Computed values

PBEsol gives SrPtSb (space group P-6m2, #187) (+1.5% (0001) biaxial strain) an average volume per atom of 26 Å³/atom.
PBE predicts that CdZnO₂ (space group P-4m2, #115) (+0.5% (100) biaxial strain) has an average volume per atom of 15 Å³/atom.
PET-MAD-S 1.6 (machine-learned potential) gives Pt₃Pb₂TeS (space group R3m, #160) (-1.5% (0001) biaxial strain) an average volume per atom of 23 Å³/atom.
PBE predicts that ScGaAl₂N₄ (space group Cm, #8) (+2.4% (010) biaxial strain) has an average volume per atom of 12 Å³/atom.
PBE gives In₂Ga₂P₃Sb (space group Pm, #6) an average volume per atom of 26 Å³/atom.
r²SCAN+D3(BJ) predicts that BiNbTe₄ (space group P2₁/m, #11) (at a pressure of 1 GPa) has an average volume per atom of 29 Å³/atom.
PBE gives Pt₂GeSi (space group Pmn2₁, #31) (-1% (010) biaxial strain) an average volume per atom of 16 Å³/atom.
PET-OMAD-S (machine-learned potential) predicts that Sn2ZrGeS4Se4 (space group C2) has an average volume per atom of 28 Å³/atom.
When LaCu2 (P6/mmm) is measured, the volume is 20.81 Å³/atom (diffraction). WC gives LaCu₂ (space group P6/mmm, #191) an average volume per atom of 20 Å³/atom.
Experimentally, NbN (Fm-3m) has a volume of 10.57 Å³/atom (diffraction). PET-OMat-S (machine-learned potential) predicts that NbN (space group P6₃mc, #186) has an average volume per atom of 13 Å³/atom.
Measurements on PdBi2 (I4/mmm) find a volume of 24.46 Å³/atom (diffraction). PBE predicts that PdBi₂ (space group Pnnm, #58) has an average volume per atom of 28 Å³/atom.
PET-OMat-S (machine-learned potential) predicts that NaNiSe2 (space group C2/c) (+1% biaxial strain in the (001) plane) (remark: doubtful: it relaxed to a cell whose proportions differ from the given one's by over 8%) has an average volume per atom of 22 Å³/atom.
PBEsol predicts that SnSi₅Ge₆ (space group P3m1, #156) (-3% (0001) biaxial strain) has an average volume per atom of 21 Å³/atom.
In the lab, CrVO4 (Cmcm) shows a volume of 11.38 Å³/atom (diffraction). PBEsol gives CrVO₄ (space group Cmmm, #65) an average volume per atom of 9 Å³/atom.
PBEsol gives ZrSnS₂Se₂ (space group C2, #5) (uniaxial [010] strain of +1.5%) (remark: doubtful: it relaxed to a cell whose proportions differ from the given one's by over 8%) an average volume per atom of 29 Å³/atom.
rigid-ion Morse (force field) predicts that ZrTi3O8 (space group Cmmm) has an average volume per atom of 11 Å³/atom.
rigid-ion Morse (force field) predicts that Ba₂SnTiO₆ (space group P4/mmm, #123) (initial symmetry Pmm2) has an average volume per atom of 13 Å³/atom.
Measurements on unstrained WN2 (R-3m) find a volume of 13.18 Å³/atom (diffraction). PBEsol predicts that WN₂ (space group P-6m2, #187) (uniaxial [1-100] strain of +2%) has an average volume per atom of 10 Å³/atom.
As measured, unstrained Ta2O5 (Pmmm) has a volume of 12.73 Å³/atom (diffraction). PET-OMat-S+D3(BJ) (machine-learned potential) predicts that Ta2O5 (space group Pmmn) (+3% biaxial strain in the (100) plane) has an average volume per atom of 15 Å³/atom.
PET-OMAD-S (machine-learned potential) predicts that In₂BAs₃ (space group P3m1, #156) (+2% (0001) biaxial strain) has an average volume per atom of 24 Å³/atom.
When Cs (Im-3m) is measured, the volume is 110.45 Å³/atom (5 K, diffraction). r2SCAN predicts that Cs-I has an average volume per atom of 122 Å³/atom.
RPBE predicts that Ba₂OI₂ (space group Cmmm, #65) has an average volume per atom of 38 Å³/atom.
In the lab, unstrained Al2O3 (R-3c) shows a volume of 8.48 Å³/atom (diffraction). PBE gives α-Al₂O₃ (space group R-3c, #167) (-3.6% (0001) biaxial strain) an average volume per atom of 8 Å³/atom.
PET-OMAD-S (machine-learned potential) predicts that MgSnN₂ (space group P3m1, #156) (at a pressure of 10 GPa) has an average volume per atom of 13 Å³/atom.